DFT results

ScAlO3 (I4/mcm)
functional: DFT-r2SCAN
theoretical smallest direct gap: 3.223 eV

La4Y2O9 (C2/m), -2.25% biaxial strain in the (100) plane
functional: DFT-PBEsol
theoretical smallest direct gap: 3.822 eV

ZrSSe (Cm)
functional: rVV10
theoretical smallest direct gap: 0.709 eV

ordered Mg0.25Cd0.5Zn0.25O (P3m1), -0.5% biaxial strain in the (11-20) plane
functional: AM05
theoretical smallest direct gap: 0.398 eV

ZrSe2, isolated sheet, on the lattice of SnSe2
functional: DFT-PBE
theoretical smallest direct gap: 1.181 eV

cubic SnK2Br6 (Fm-3m), -1.5% biaxial strain in the (110) plane
functional: DFT-PBE
theoretical smallest direct gap: 1.160 eV

Si3N4 (Fd-3m), on the lattice of Ge3N4
functional: DFT-PBE
theoretical smallest direct gap: 2.665 eV
measured: unstrained Si3N4 (γ, spinel, Fd-3m): band gap = 5.05 eV

SnZrO4 (Pmn21)
functional: HSE06@PBE
theoretical smallest direct gap: 3.726 eV

AgP2BiSe6, sheet, +1.5% biaxial strain in its plane
functional: HSE06@PBE
theoretical smallest direct gap: 2.379 eV

GeSc2Se2Te2 (I-4m2), +1.6% biaxial strain in the (001) plane
functional: DFT (LDA)
remark: doubtful: the gap is so narrow that the bands may be crossed or inverted
theoretical smallest direct gap: 0.205 eV

YLaCl6 (P-6), +3% biaxial strain in the (0001) plane, other dimensions held
functional: HSE03
theoretical smallest direct gap: 5.229 eV

LiF2H (R-3m)
functional: WC
theoretical smallest direct gap: 8.238 eV

NbHfCaNaO6 (F-43m)
functional: DFT-PBEsol
theoretical smallest direct gap: 2.546 eV

K2SbNbO6 (Fm-3m)
functional: SCAN
theoretical smallest direct gap: 2.354 eV

ordered Sc0.5Ga0.5N (R-3m)
functional: optB88-vdW
theoretical smallest direct gap: 2.706 eV

ordered Zr0.25Ti0.75O2 (C222), -1% uniaxial strain along [001]
functional: DFT-PBE
theoretical smallest direct gap: 2.259 eV

inverse perovskite SnCa3O
functional: DFT-HSE06
theoretical smallest direct gap: 0.406 eV

ordered Sn0.5Si0.5O2 (P-6m2), on the lattice of GeSiO4
functional: DFT-PBEsol
theoretical smallest direct gap: 4.199 eV

ordered Ba0.5Ca0.5F2 (R-3m), +1.5% biaxial strain in the (11-20) plane, other dimensions held
functional: DFT-PBEsol
theoretical smallest direct gap: 6.508 eV

ordered CdSe0.4Te0.6 (I-4m2), at 4 GPa
functional: DFT-HSE06
theoretical smallest direct gap: 1.496 eV

anhydrite (CaSO4) (Cmcm)
functional: MS2
theoretical smallest direct gap: 7.234 eV

t-HfO2
functional: GW (G0W0@PBE)
theoretical smallest direct gap: 6.500 eV
measured: HfO2 (monoclinic, P21/c): smallest direct gap = 5.61 eV (powder, 300 K, diffuse reflectance)

ordered Ga0.25Al0.75Sb (P-4m2)
functional: HSE06@PBE
theoretical smallest direct gap: 1.532 eV

NaLiNb2O6 (R3), +0.75% biaxial strain in the (11-20) plane
functional: HSE06@PBE
theoretical smallest direct gap: 5.048 eV

CaC2-I
functional: HSE06@PBE
theoretical smallest direct gap: 3.765 eV

ScBiO3 (P4mm), at 16 GPa
functional: DFT-PBEsol
theoretical smallest direct gap: 1.994 eV

ordered Ga0.2Al0.8P (I-4m2), +0.5% biaxial strain in the (001) plane
functional: DFT-PBE
theoretical smallest direct gap: 1.649 eV

GaS (R-3m), +1.2% biaxial strain in the (0001) plane
functional: r2SCANh
theoretical smallest direct gap: 2.102 eV
measured: GaS (3-layer polytype, R-3m): band gap = 2.55 eV (film, room-temperature photoluminescence)

ordered Ga0.75Al0.25As (P3m1), at 3 GPa
functional: r2SCAN+D4
theoretical smallest direct gap: 1.056 eV
measured: Ga0.75Al0.25As (alloy, F-43m): band gap = 1.81 eV (film, 300 K, direct, reflectivity)

Ti3GeO8 (Cmmm)
functional: SCAN
theoretical smallest direct gap: 1.843 eV

hexagonal Na3Sb (P63/mmc)
functional: GLLB-SC
theoretical smallest direct gap: 1.937 eV
measured: band gap = 1.1 eV (α)

Bi2Te3, isolated sheet, -1% biaxial strain in its plane
functional: DFT (LDA)
theoretical smallest direct gap: 1.148 eV